Within DFT (r2SCAN), Ga2B4As3Sb3 (#156) is found to have a ΔEf of 0.07 eV/atom.
CaBa2SiO5 (#111) was studied in DFT (r2SCAN), where its ΔEf equals -3.05 eV/atom.
Within hybrid DFT (HSE06), tetragonal germanium oxide (remark: doubtful: it includes the strain energy of another functional's geometry) is found to have a ΔEf of -1.69 eV/atom. In the lab, it shows a formation enthalpy of -580.1 kJ/mol, or -2.004 eV/atom (298.15 K).
Within DFT (r2SCAN), NbSc2KO6 (#12) is found to have a ΔEf of -3.17 eV/atom.
ScCaB4 (#191) was studied in RPA@r2SCAN, where its ΔEf equals -0.53 eV/atom.
CdAu2SiSe2Te2 (#42) was studied in MS2 (remark: doubtful: it includes the strain energy of another functional's geometry), where its ΔEf equals -0.09 eV/atom.
Cs4Au2PBi (Amm2) was studied in PET-MAD-S 1.6 (machine-learned potential), where its ΔEf equals -0.57 eV/atom.
CdSn2I4Br2 (C2/m) was studied in DFT (LDA) (remark: doubtful: it includes the strain energy of another functional's geometry), where its ΔEf equals -0.89 eV/atom.
Within r2SCAN+rVV10+SOC, HfCaSe3 (#2) (remark: doubtful: it includes the strain energy of another functional's geometry) is found to have a ΔEf of -1.69 eV/atom.
Within DFT (r2SCAN), NiFe2Si (#216) is found to have a ΔEf of -0.30 eV/atom.
Within DFT-PBEsol, Sc3Ir2Cu (P4/mmm) is found to have a ΔEf of -0.77 eV/atom.
Within PET-OMat-S+D3(BJ) (machine-learned potential), Li3NbS4 (P-43m) is found to have a ΔEf of -1.15 eV/atom.
AlAg2SrGe (#44) was studied in DFT-PBEsol, where its ΔEf equals -0.34 eV/atom.
Within hybrid DFT (HSE06), WMoIrCo (Pmmm) (remark: doubtful: a missing or small moment may come from starting with too little spin, or none) is found to have a ΔEf of 0.06 eV/atom.
ordered Sn0.375Si0.125Ge0.5 (#38) was studied in SevenNet-0 (machine-learned potential), where its ΔEf equals 0.07 eV/atom.
CdBr3 (#5) was studied in WC (remark: doubtful: it includes the strain energy of another functional's geometry), where its ΔEf equals -0.74 eV/atom.